Simulation summary

Formula	Space group	expt.	Theory	Remark	Mean atomic volume [Å^3/atom]
Cu₂InAlSe₄ (copper indium aluminum selenide)	I4̄2m, tetragonal	-	HSE	-	23.3
Hg₄MgSe₂Te₃	Imm2, orthorhombic	-	PET-OMat-S (machine-learned potential)	-	33.7
Sc-Rh-Zn compound Sc₂RhZn	Fm3̄m, cubic	-	optPBE-vdW	-	17.8
CuAlS2	C2	CuAlS2 (I-42d): volume = 18.57 Å³/atom (diffraction)	GGA-PBEsol	-	20.2
Al3GaP2As2	Amm2	-	GFN1-xTB (tight binding)	-	21.8
Hf₂NbTe₂ (hafnium niobium telluride)	I4/mmm, tetragonal	-	vdW-DF2	-	27.0
Mg-La-Cu compound Mg₃La₂Cu	Pmm2, orthorhombic	-	PET-OMAD-S (machine-learned potential)	-	24.8
Sc-Ag-Zn compound ScAg₂Zn	Fm3̄m, cubic	-	r²SCAN	-	17.4
SrGaBS₄	P4/nbm, tetragonal	-	GGA-PBEsol	-	22.0
Nb-Mo compound NbMo₄	Fmmm, orthorhombic	-	GGA-PBEsol	doubtful: it relaxed to a cell whose proportions differ from the given one's by over 8%	15.7
Cs₂H₂SSe	Pm, monoclinic	-	GGA-PBEsol	-	31.0
L11 PtPd	R-3m	-	r²SCAN	-	15.1